Calculated properties

r²SCAN run on Mg3La3IrPd2 (P-62m, hexagonal) finished: volume = 23.6 Å³/atom
GGA-PBEsol run on NaNdO2 (R-3m, rhombohedral), pressurized to 9 GPa finished: change in volume = -9.718 %
HSE run on CdGa4As4Se (R3m, rhombohedral), uniaxial strain ∥ [11-20]: +3%, transverse dimensions constant finished: calculated band gap = 0.89 eV
r²SCAN run on Nb5In3 (Cmmm, orthorhombic) finished: density of states within about 0.2 eV of the Fermi level = 0.589 states/eV per atom, shear modulus (Hill average) = 60.84 GPa, Young's modulus (Hill average) = 160.3 GPa, Poisson's ratio (Hill average) = 0.318, longitudinal speed of sound in a polycrystal = 5.090 km/s, transverse speed of sound in a polycrystal = 2.631 km/s
WC run on Co5GaAl4 (P4/mmm, tetragonal) finished: density of states within about 0.2 eV of the Fermi level = 0.504 states/eV per atom
PBEsol+DMFT run on Fe3Rh4Si (I4/mmm, tetragonal) finished: largest lasting moment of a d shell in the paramagnet = 2.835 μB, largest instantaneous moment of a d shell = 2.993 μB
MACE-MPA-0 (machine-learned potential) run on GdWO4 (Cmmm, orthorhombic) (remark: without LO-TO splitting) finished: top optical phonon = 769 cm-1
GGA-PBEsol run on WGa12 (Im-3, cubic) finished: density = 7.885 g/cm³, mean distance to the nearest neighbour = 2.744 Å, lattice constant a = 7.547 Å, mean distance from the Ga site to its 11 nearest neighbours = 2.820 Å
r²SCAN run on Hf2TiGeO8 (Cmmm, orthorhombic) finished: transverse speed of sound in a polycrystal = 3.992 km/s, elastic Debye temperature = 593.1 K
SevenNet-0 (machine-learned potential) run on Mn4Se3S (P-43m) (remark: not the ground state) finished: bulk modulus = 55 GPa
SevenNet-l3i5 (machine-learned potential) run on Mg4Au3Sn (R-3m, rhombohedral) finished: energy of formation = -0.47 eV/atom
LAK run on Ta2Ni7 (C2/m) (remark: doubtful: it includes the strain energy of another functional's geometry) finished: energy of formation = -0.16 eV/atom
r²SCAN run on SrAuBi (P-6m2, hexagonal) finished: density of states within about 0.2 eV of the Fermi level = 0.223 states/eV per atom, mean Fermi velocity = 3.918 10⁵ m/s, shear modulus (Hill average) = 19.74 GPa, Young's modulus (Hill average) = 51.97 GPa, elastic constant C11 = 105.6 GPa, elastic constant C12 = 63.90 GPa
HSE run on CuRhNi2Al2 (Amm2, orthorhombic) finished: calculated band gap = 0.00 eV
HSE run on Cd3Mg2S3Te2 (I-4m2) finished: calculated smallest direct gap = 1.913 eV
GGA-PBEsol run on RbCrTe2 (C2/c, monoclinic) (remark: doubtful: it relaxed to a cell whose proportions differ from the given one's by over 8%) finished: volume = 33.9 Å³/atom
SevenNet-l3i5 (machine-learned potential) run on CoNi3Pt4 (I4/mmm, tetragonal) finished: volume = 13.4 Å³/atom
GLLB-SC run on YAgSe2 (C2/m, monoclinic) finished: mean electron mass = 0.23 m_e
MACE-MPA-0 (machine-learned potential) run on Ru7Rh2Ni (P3m1, trigonal) finished: shear modulus (Hill average) = 171.6 GPa, Young's modulus (Hill average) = 434.4 GPa, elastic constant C11 = 596.1 GPa, elastic constant C12 = 194.9 GPa, elastic constant C13 = 173.0 GPa, elastic constant C33 = 520.7 GPa
MACE-MPA-0 (machine-learned potential) run on Ti4MnAg3 (P4/mmm, tetragonal) finished: energy of formation = -0.03 eV/atom
PET-OMat-S (machine-learned potential) run on CaCuTiH6 (F-43m, cubic) finished: energy of formation = -0.06 eV/atom
GGA-PBEsol run on BaRu2Ge2 (Fddd, orthorhombic), pressurized to 4.5 GPa finished: volume = 20.1 Å³/atom
HSE run on α-Ga2O3 (R-3c), +2.25% shear strain between [11-20] and [1-100] finished: calculated smallest direct gap = 4.759 eV, median energy of the optical transitions = 11.90 eV; vs measured: unstrained Ga2O3 (corundum, R-3c): smallest direct gap = 5.32 eV
HSE run on antiperovskite Ca3SnO (Pm-3m), +1.5% uniaxial strain along [111] finished: volume = 22.8 Å³/atom; vs measured: unstrained Ca3SnO (Pm-3m): volume = 22.59 Å³/atom (diffraction)
r²SCAN run on Sr2La2NiW2O12 (R-3m), at 5 GPa finished: lattice constant a = 5.512 Å, lattice constant c = 26.39 Å, density = 7.686 g/cm³, mean distance to the nearest neighbour = 2.056 Å, shortest distance from O to its first shell of neighbours = 1.844 Å, longest distance from O to its first shell of neighbours = 1.986 Å
PET-OMat-S (machine-learned potential) run on MgTiCdGa (Pmmm, orthorhombic) finished: bulk modulus = 77 GPa
GGA-PBEsol run on TiAlO3 (Pnma, orthorhombic) finished: calculated band gap = 0.00 eV
HSE run on Sc4TeSe5 (C2, monoclinic), +3.6% strain applied along the [100] axis finished: calculated band gap = 1.72 eV
LAK run on Fe3Pd5 (Cmmm), spins ferromagnetic (remark: doubtful: it includes the strain energy of another functional's geometry) finished: energy of formation = -0.08 eV/atom
HSE06@PBE run on MgZnTe2O8 (P2, monoclinic) finished: calculated band gap = 3.01 eV
MS2 run on AuInGeSe4 (I-4, tetragonal) (remark: doubtful) finished: hole mass (harmonic mean over directions) = 0.288 m_e
LAK run on Rb2MoOCl5 (I4mm), on the lattice of K2MoOCl5 finished: net moment = 0.11 μB/atom